First-principles data

SiGe (R$\bar{3}$m) by PBEsol → theoretical bandgap energy 0.3 eV; vs observed: Si0.5Ge0.5 (alloy, amorphous): optical gap = 1.43 eV (film, hydrogenated a-Si,Ge:H, about 50 at.% Ge, magnetron sputtered, Tauc plot)
SnGeHf$_2$O$_6$, 2D slab, isotropic in-plane strain of +1% by PBE0@PBE → theoretical bandgap energy 5.1 eV
zinc blende ScN (F$\bar{4}$3m), pressure: 4.5 GPa by GW (G0W0@PBE) → theoretical bandgap energy 3.5 eV; vs observed: ScN (rock salt, Fm-3m) at ambient pressure: band gap = 1.2 eV (ARPES)
cubic perovskite SrHfO$_3$ by HSE06@PBE → theoretical bandgap energy 5.5 eV; vs observed: band gap = 6.1 eV (cubic perovskite)
K2S (Pnma), on the lattice of Rb2S by HSE06@PBE → theoretical bandgap energy 3.0 eV
SnGe$_4$SeTe$_4$ (Cm), under biaxial strain of +1% in the (010) plane by HSE06@PBE → theoretical bandgap energy 0.7 eV
In$_2$B$_3$As$_5$ (Fmm2), pressure: 0.5 GPa by LDA → theoretical bandgap energy 0.0 eV
Cs$_2$SiF$_6$ (Fm$\bar{3}$m), pressure: 10 GPa by PBE → theoretical bandgap energy 8.3 eV
PtSSe (C2/m) by optB88-vdW → theoretical bandgap energy 0.0 eV
GeSb$_2$Te$_4$ (R3m), shear strain of +5.4% between the [1$\bar{1}$00] and [11$\bar{2}$0] directions by rev-vdW-DF2 → theoretical bandgap energy 0.0 eV
PbSnO3 (Pm-3m), at 10 GPa by GLLB-SC → theoretical bandgap energy 4.2 eV; vs observed: PbSnO3 (Fd-3m) at ambient pressure: band gap = 2.8 eV (powder, UV-vis diffuse reflectance)
SnSi$_9$ (I$\bar{4}$m2) by PBE → theoretical bandgap energy 0.3 eV
CoAsO3 (R3c) by r2SCAN → theoretical bandgap energy 0.6 eV
Pt$_4$GeSi (P$\bar{6}$) by WC → theoretical bandgap energy 0.0 eV
laurite (RuS$_2$) by B3LYP → theoretical bandgap energy 2.2 eV; vs observed: band gap = 1.25 eV (pyrite, n-type)
InGaSe$_2$ (P6$_3$mc) by PBE+D3(BJ) → theoretical bandgap energy 0.4 eV
LiAgGa$_2$O$_4$ (P3m1), -1.2% uniaxial strain parallel to [0001] by PBE → theoretical bandgap energy 0.0 eV
zinc blende ZnS (F$\bar{4}$3m) by B3PW91 → theoretical bandgap energy 3.6 eV; vs observed: band gap = 3.7 eV (295 K, optical transmission)
rock salt AgCl by GW (G0W0@PBE) → theoretical bandgap energy 2.3 eV; vs observed: band gap = 3.25 eV (indirect)
orthorhombic BaTiO$_3$, under biaxial strain of -2.4% in the (001) plane, other dimensions fixed by HSE06 → theoretical bandgap energy 3.4 eV; vs observed: unstrained BaTiO3 (perovskite, P4mm): band gap = 3.22 eV
SnCdSe$_2$, 2D slab, uniaxial strain ε$_{xx}$ = +0.75%, x ∥ shortest lattice vector by HSE06@PBE → theoretical bandgap energy 2.0 eV
SnSi3 (P3m1), on the lattice of GeSi3 by TPSS → theoretical bandgap energy 0.0 eV
K$_5$Sr$_2$P$_3$ (Fmmm) by PBE+D3(BJ) → theoretical bandgap energy 0.4 eV
KPt$_2$S$_3$ (R$\bar{3}$m) by AM05 → theoretical bandgap energy 1.2 eV
WSe$_3$ (P$\bar{4}$2$_1$m), under biaxial strain of +0.8% in the (001) plane by LDA (remark: doubtful: the gap is so narrow that the bands may be crossed or inverted) → theoretical bandgap energy 0.1 eV
HfZrSi$_2$O$_8$ (I$\bar{4}$m2) by LDA → theoretical bandgap energy 4.6 eV
CdZn$_3$Se$_4$ (P3m1) by HSE06@PBE → theoretical bandgap energy 1.6 eV; vs observed: CdZn3Se4 (alloy, F-43m): band gap = 2.46 eV (film, 15 K, photoluminescence)
rhombohedral Al$_4$C$_3$ (R$\bar{3}$m), under biaxial strain of +4.5% in the (0001) plane by HSE06 → theoretical bandgap energy 2.0 eV; vs observed: unstrained Al4C3 (R-3m): band gap = 2.3 eV (single crystal, optical absorption)
Cs$_4$BaBr$_6$ (R$\bar{3}$c), uniaxial [11$\bar{2}$0] strain of +3.6%, laterally clamped by PBE → theoretical bandgap energy 4.2 eV
Li$_2$Fe$_3$TeO$_8$ (P6$_3$mc), under biaxial strain of +1.5% in the (0001) plane by PBE → theoretical bandgap energy 0.0 eV
Al$_2$GaInP$_4$ (Pm) by HSE06@PBE → theoretical bandgap energy 2.2 eV
Ga$_4$Sb$_3$Bi (P$\bar{4}$3m), under biaxial strain of +0.8% in the (001) plane by PBE → theoretical bandgap energy 0.0 eV